formula & space group & measured & theory & remark & highest zone-center phonon frequency [cm-1] \\
\hline
InGaP2 & P3m1 & InGaP2 (alloy, F-43m): highest zone-centre phonon 372 cm⁻¹ (infrared transmission) & DFT-r2SCAN & without LO-TO splitting & 359 \\